First-principles data

WC run on PdAgCo2 (space group No. 10) (remark: doubtful: it includes the strain energy of another functional's geometry) finished: ΔE_f = 0.32 eV per atom
GGA-PBEsol run on Pb2KPBr2 (space group No. 187), at 2 gigapascals finished: lattice parameter along the a axis = 4.072 Å, lattice constant c = 11.93 Å, theoretical density = 6.243 g cm⁻³, average nearest-neighbor distance = 3.006 Å, mean Br-site bond distance (CN = 6) = 3.184 Å
GGA-PBEsol run on ordered Sc0.75Ga0.25N (space group No. 166) finished: theoretical VBM–CBM gap = 0.41 eV
SevenNet-l3i5 (machine-learned potential) run on W2Ta (space group No. 69), -2% strain applied along the [100] axis finished: energy relative to the unstrained structure = 3.979 meV/atom, σ_uniaxial (tensile > 0) = -3.753 GPa
r2SCAN meta-GGA run on Mn5VO8 (space group No. 12) finished: largest local spin magnetic moment μ_spin = 4.520 μB
PBE+D3(BJ) run on trigonal Te finished: cell volume per atom = 32.1 Å^3/atom [lab value: volume 34.00 Å³/atom (diffraction)]
GGA-PBEsol run on LiCl (space group F-43m) finished: isotropic aggregate V_P = 4.563 km s⁻¹, polycrystalline shear wave velocity = 2.142 km s⁻¹, Debye temperature Θ_D from the average sound velocity = 263.9 K [lab value: LiCl (Fm-3m): Debye temperature 422 K (calorimetric, low-temperature limit); LiCl (rock salt, Fm-3m): longitudinal speed of sound 5.17 km/s (300 K, Hill average of single-crystal constants, ultrasonic pulse), transverse speed of sound 3.108 km/s (300 K, Hill average of measured single-crystal constants, ultrasonic pulse)]
GGA-PBEsol run on PbMnSTe (space group No. 160) (remark: not the ground state) finished: magnetization M = 1.25 Bohr magnetons per atom